DFT results

Q: What does DFT-r2SCAN give for CuNiAl12 in R-3 (-1.5% uniaxial strain along [11-20])?
A: The density of states within about 0.4 eV of the Fermi energy is 0.376 states/eV per atom.

Q: What does HSE06@PBE give for Na2SeO4 in Cmcm (+0.75% uniaxial strain along [010])?
A: The calculated minimum direct energy gap is 5.633 eV.

Task: estimate the PBEsol+DMFT result for HfPtS6V in P312, no. 149.
Answer: largest long-lived d-shell local moment in the paramagnetic state 1.079 Bohr magnetons, instantaneous d-shell moment (maximum over sites) 1.932 Bohr magnetons and QP mass enhancement 2.001

Q: What does DFT-HSE06 give for VTe2 in Pa-3?
A: The maximum site-projected spin moment is 2.746 Bohr magnetons.

Task: estimate the DFT-r2SCAN result for ordered InSn0.5Ge0.5Te2 in P2/m, no. 10.
Answer: density of states within about 0.2 eV of the Fermi energy 0.402 states/eV per atom

Task: estimate the PET-MAD-S 1.6 (machine-learned potential) result for AlIrTaTc in P-43m, no. 215.
Answer: shear sound speed (polycrystalline) 2.921 km/s and elastic-constant Debye temperature T_D 393.2 K

Task: estimate the r2SCANh result for ordered Li2Sn0.5Si0.5S3 in P1, no. 1 (+1.5% uniaxial strain along [100]).
Answer: calculated band-gap energy 3.6 eV

Q: What does PET-MAD-S 1.6 (machine-learned potential) give for PSnTi2 in P6_3/mmc, no. 194?
A: The VRH shear modulus G is 56.79 GPa, the aggregate Young's modulus Y (VRH) is 145.0 GPa, the elastic modulus C11 is 153.5 GPa, the elastic modulus C12 is 67.92 GPa, the elastic modulus C13 is 95.29 GPa and the elastic modulus C33 is 152.6 GPa.

Q: What does DFT-HSE06 give for GaO3Sn in P-31m, no. 162?
A: The calculated band-gap energy is 2.9 eV.

Task: estimate the DFT-r2SCAN result for Br3MnTl in Pm-3m, no. 221 (on the lattice of TlMnCl3).
Answer: hole effective mass (harmonic mean over directions) 0.728 m0 and maximum site-projected spin moment 4.291 Bohr magnetons

Q: What does HISS give for CaLuMg6 in P-6m2, no. 187?
A: The calculated band-gap energy is 0.0 eV.

Task: estimate the PET-OMat-S (machine-learned potential) result for ZrCo2Sb in P63/mmc.
Answer: compression modulus 158 GPa

Task: estimate the OFR2 result for AlLi2Pt in F-43m, no. 216.
Answer: average volume per atom 14 Å³ per atom
When AlLi2Pt (F-43m) is measured, the volume is 13.47 Å³/atom (diffraction).

Q: What does DFT-PBEsol give for scheelite-type potassium pertechnetate in I4_1/a, no. 88 (+1.6% biaxial strain in the (001) plane, other dimensions held)?
A: The conduction-band effective mass is 2.62 m0.

Task: estimate the HSE06+BSE result for calcite-type gallium borate in R-3c, no. 167 (on the lattice of IrBO3).
Answer: 589 nm reflectivity 9.937 % and real refractive index (589 nm) 1.921

Task: estimate the DFT-PBEsol result for CoGe2Hf in P4/nmm, no. 129.
Answer: density of states within about 0.2 eV of the Fermi energy 0.524 states/eV per atom, VRH shear modulus G 84.53 GPa, aggregate Young's modulus Y (VRH) 212.3 GPa, elastic modulus C11 235.5 GPa, elastic modulus C12 100.3 GPa and elastic modulus C13 108.9 GPa

Q: What does EAM (force field) give for Co5Fe3Pd2 in P3m1, no. 156?
A: The softest optical mode frequency at q = 0 (negative if unstable) is 32.94 1/cm.

Task: estimate the DFT-r2SCAN result for Ba3Mn2O7 in Imm2, no. 44.
Answer: maximum site-projected spin moment 2.796 Bohr magnetons

Q: What does optB86b-vdW give for CuAu5 in P2/m?
A: The density of states within about 0.2 eV of the Fermi energy is 0.277 states/eV per atom.

Q: What does DFT-r2SCAN give for cubic niobium-tin (+2.4% uniaxial strain along [001])?
A: The mass density is 8.789 g/cm^3, the average distance from each atom to its closest neighbor is 2.688 Å, the minimum distance from Sn to its nearest neighbors is 2.959 Å, the d_max from Sn to its first coordination shell is 2.998 Å and the ⟨ε_⊥⟩ is -0.866 %.
When unstrained Nb3Sn (Cr3Si type, Pm-3n) is measured, the density is 8.95 g/cm³.

Q: What does r2SCAN+rVV10 give for RhN2 in Pnnm (+1.6% uniaxial strain along [010])?
A: The density of states within about 0.2 eV of the Fermi energy is 0.519 states/eV per atom.

Q: What does DFT-PBEsol give for C2KO6Sc in R-3, no. 148?
A: The formation enthalpy is -2.2 eV/atom.

Task: estimate the DFT-PBEsol result for CaGaNO in Pca2_1, no. 29.
Answer: average volume per atom 14 Å³ per atom

Task: estimate the DFT-PBEsol result for ScInO3 in P2/m (remark: doubtful).
Answer: hole effective mass (harmonic mean over directions) 2.268 m0

Q: What does AM05 give for ordered Mg0.75Zn0.25O in Pmmm, no. 47?
A: The average volume per atom is 10 Å³ per atom.

Q: What does DFT-r2SCAN give for AgO6Ta2 in P-1, no. 2 (remark: doubtful: a missing or small moment may come from starting with too little spin, or none)?
A: The 589 nm reflectivity is 15.30 %, the real refractive index (589 nm) is 2.228 and the 589 nm extinction coefficient is 0.319.

Q: What does r2SCAN+rVV10 give for CuInNi2 in I-4m2, no. 119 (on the lattice of PtNi2In)?
A: The net spin moment is 0.0 μB/atom.

Task: estimate the DFT-r2SCAN result for Fe2K2O7Sb2 in P-3m1, no. 164.
Answer: maximum site-projected spin moment 3.950 Bohr magnetons

Q: What does DFT-HSE06 give for In4SSb4Zn in R3m, no. 160?
A: The calculated band-gap energy is 0.2 eV.

Q: What does SOGGA11 give for AlTa2W8 in C2/m, no. 12?
A: The calculated band-gap energy is 0.0 eV.

Task: estimate the optB88-vdW result for C16H6S6 in C2/c, no. 15 (at 6 GPa).
Answer: conduction-band effective mass 1.89 m0

Task: estimate the SevenNet-0+D3(BJ) (machine-learned potential) result for ordered Mg0.2Hg0.4Zn0.4Te in Imm2, no. 44.
Answer: average volume per atom 32 Å³ per atom